According to AM05, KRbSe<sub>2</sub>Zn (Ima2, orthorhombic) has an average volume per atom of 31.1 Å3/atom.

According to r2SCAN+rVV10, FeNiS<sub>2</sub> (P-4m2, tetragonal) (remark: doubtful) has an average volume per atom of 17.1 Å3/atom.

According to GGA-PBEsol, BiF<sub>6</sub>K<sub>2</sub>Li (R-3, rhombohedral) has an average volume per atom of 15.6 Å3/atom.

According to HSE, BaCdCu (P-6m2, hexagonal) has an average volume per atom of 30.6 Å3/atom.

At the r2SCAN+SOC level, Cd2Zn5S5Te2 (R3m) shows an average volume per atom of 23.7 Å3/atom.

According to r²SCAN, MgCdZnO3 (Imm2) has an average volume per atom of 13.2 Å3/atom.

At the PET-OMat-S (machine-learned potential) level, AsB<sub>4</sub>P<sub>2</sub>Sb (P3m1, trigonal) shows an average volume per atom of 13.9 Å3/atom.

At the r²SCAN level, zinc-blende TeZn ([001] axis strained uniaxially by -1.2%) shows an average volume per atom of 28.4 Å3/atom. Measurements on unstrained TeZn (F-43m) find a volume of 28.08 Å³/atom (diffraction).

At the r²SCAN level, BeCd<sub>2</sub>S<sub>3</sub>SeZn (Pm, monoclinic) shows an average volume per atom of 21.6 Å3/atom.

At the PET-MAD-S 1.6 (machine-learned potential) level, thortveitite-type In<sub>2</sub>O<sub>7</sub>Si<sub>2</sub> ([001] axis strained uniaxially by -1%) shows an average volume per atom of 11.9 Å3/atom. Measurements on unstrained In2O7Si2 (C2/m) find a volume of 11.89 Å³/atom (300 K, diffraction).

According to r2SCAN+rVV10, InN<sub>4</sub>PZn<sub>2</sub> (I-4, tetragonal) has an average volume per atom of 11.5 Å3/atom.

According to HSEsol, HfSi<sub>6</sub>Ti<sub>2</sub> (C222, orthorhombic) has an average volume per atom of 14.4 Å3/atom.

At the rVV10 level, GeInSbTe<sub>4</sub> (R3m, rhombohedral) (biaxially strained by +2% in the (0001) plane) shows an average volume per atom of 32.4 Å3/atom.

At the GGA-PBEsol level, Ca2Li2SeTeF2 (P4mm) shows an average volume per atom of 18.0 Å3/atom.

According to vdW-DF2, Br<sub>3</sub>Cs<sub>4</sub>Cu (Cmmm, orthorhombic) has an average volume per atom of 51.3 Å3/atom.

According to GGA-PBEsol, HNa (R3m, rhombohedral) has an average volume per atom of 13.9 Å3/atom. Experiment gives HNa (Fm-3m) a volume of 14.53 Å³/atom (diffraction).

At the SevenNet-0 (machine-learned potential) level, ordered LiCl<sub>0.5</sub>Br<sub>0.5</sub> (P-4m2, tetragonal) (0.5 GPa) shows an average volume per atom of 22.9 Å3/atom.

According to r2SCAN+SOC, CaSbSr (I4/mmm, tetragonal) has an average volume per atom of 34.6 Å3/atom.

At the r²SCAN level, AlAs<sub>4</sub>B<sub>3</sub> (R3m, rhombohedral) shows an average volume per atom of 15.8 Å3/atom.

At the r²SCAN level, PtZn<sub>2</sub>Zr (F-43m, cubic) shows an average volume per atom of 16.1 Å3/atom.

At the HSE06+D3 level, Se<sub>2</sub>Te (C2, monoclinic) ([010] axis strained uniaxially by +1.6%) shows an average volume per atom of 30.7 Å3/atom.

At the GGA-PBEsol level, DyMn<sub>2</sub>Si<sub>2</sub> (I4/mmm, tetragonal) shows an average volume per atom of 15.0 Å3/atom.

At the HSE level, Ga<sub>4</sub>NSb<sub>3</sub> (Pmm2, orthorhombic) shows an average volume per atom of 23.5 Å3/atom.

At the PET-MAD-S 1.6 (machine-learned potential) level, Al<sub>2</sub>AsGaP<sub>2</sub> (I-4m2, tetragonal) ([110] axis strained uniaxially by +4.5%) shows an average volume per atom of 21.6 Å3/atom.

According to PET-MAD-S 1.6 (machine-learned potential), AgAlF<sub>6</sub>Rb (C2, monoclinic) has an average volume per atom of 17.2 Å3/atom.

According to vdW-DF, Mg<sub>2</sub>N<sub>2</sub>Sr (P-3m1, trigonal) has an average volume per atom of 15.3 Å3/atom.

According to GGA-PBEsol, AlB4N5 (R3m) (-1% biaxial strain in the (0001) plane) has an average volume per atom of 6.6 Å3/atom.

According to r²SCAN, BaFeRuS<sub>6</sub> (P-6m2, hexagonal) has an average volume per atom of 22.6 Å3/atom.

At the DFT-LDA level, wurtzite BeO (P63mc) (+1% biaxial strain in the (10-10) plane) shows an average volume per atom of 6.8 Å3/atom. Experiment gives unstrained BeO (P63mc) a volume of 6.90 Å³/atom (diffraction).

According to GGA-PBEsol, ordered Cs<sub>1.5</sub>Rb<sub>0.5</sub>PdTe<sub>2</sub> (C2, monoclinic) (4 GPa) has an average volume per atom of 31.9 Å3/atom.

According to HSE, F<sub>5</sub>LaSr (C2/c, monoclinic) has an average volume per atom of 15.4 Å3/atom.

According to DFT-LDA, Fe<sub>2</sub>Ge<sub>2</sub>Y (I4/mmm, tetragonal) (remark: doubtful) has an average volume per atom of 15.1 Å3/atom.